Computed values

crystal  space group  system  theory  remark  result  expt.
Ag$_2$Cr$_3$BiO$_8$  R$\bar{3}$m  -  DFT (r2SCAN)  -  largest spin moment on one atom 2.750 μB  -
copper zinc tin sulfide (Cu$_2$ZnSnS$_4$)  I$\bar{4}$  biaxially strained by +1.6% in the (001) plane  DFT (PBEsol)  -  energy relative to the unstrained cell 2.408 meV/atom; mean in-plane stress, positive in tension 1.303 GPa  -
ZrAlB$_4$  Pmmm  biaxially strained by +1% in the (001) plane  PET-MAD-S 1.6 (machine-learned potential)  -  lowest optical phonon at the zone centre (negative if imaginary) 135.1 cm⁻¹  -
TiSSe  P$\bar{3}$m1  -  PBE+D3(BJ)  -  volume 19.6 Å³/atom  -
Mg2Hg4S3Se3  P3m1  -  hybrid DFT (HSE06)  -  theoretical smallest direct gap 0.609 eV  -
ZnTi  Pm-3m  on the lattice of ZnLi  DFT (r2SCAN)  -  bulk modulus 164 GPa  -
MoW$_3$Te$_8$  Imm2  -2.25% strain applied along the [001] axis  rev-vdW-DF2  -  volume 25.1 Å³/atom  -
Ca$_2$TiSnO$_6$  Pmm2  -  rigid-ion Morse (force field)  doubtful; without LO-TO splitting  highest zone-center phonon 836 cm-1  -
CdZnTe$_2$  P$\bar{3}$m1  -  rev-vdW-DF2  -  lattice constant a 4.459 Å; lattice constant c 14.45 Å; density 5.779 g/cm³; mean distance to the nearest neighbour 2.767 Å  -
TiN  Fm-3m  at 9 GPa  GFN1-xTB (tight binding)  -  longitudinal speed of sound in a polycrystal 8.493 km/s; transverse speed of sound in a polycrystal 4.401 km/s; elastic Debye temperature 708.7 K  TiN (Fm-3m) at ambient pressure: longitudinal speed of sound = 9.4 km/s (Brillouin scattering), transverse speed of sound = 5.72 km/s (Brillouin scattering), Debye temperature = 650 K
GeCdZn$_2$O$_4$  Pm  -  MACE-MPA-0 (machine-learned potential)  -  formation energy -1.32 eV/atom  -
TiTaFe$_2$  Fm$\bar{3}$m  -  SevenNet-l3i5 (machine-learned potential)  -  volume 13.7 Å³/atom  -
Rb2CrF6  Fm-3m  -  DFT (PBEsol)  -  lattice constant a 8.469 Å; density 3.684 g/cm³; mean distance to the nearest neighbour 2.092 Å; shortest distance from Rb to its first shell of neighbours 3.008 Å; longest distance from Rb to its first shell of neighbours 3.008 Å  a = 8.506 Å (cubic)
Sc$_2$GaAlS$_6$  R3  +1% strain applied along the [0001] axis  DFT (PBEsol)  -  energy relative to the unstrained cell 0.552 meV/atom; uniaxial stress, positive in tension 0.916 GPa  -
Nb$_2$Pt$_3$Co$_3$  P$\bar{4}$m2  -  DFT (PBEsol)  -  density 14.51 g/cm³; mean distance to the nearest neighbour 2.650 Å; lattice constant a 3.778 Å; lattice constant c 7.599 Å; mean distance from the Pt site to its 12 nearest neighbours 2.684 Å  -
Ga3AlO6  Cm  -  DFT (PBEsol)  -  theoretical band gap 2.40 eV  Al0.5Ga1.5O3 (alloy, monoclinic beta, C2/m): band gap = 5.15 eV (film, XPS energy loss onset)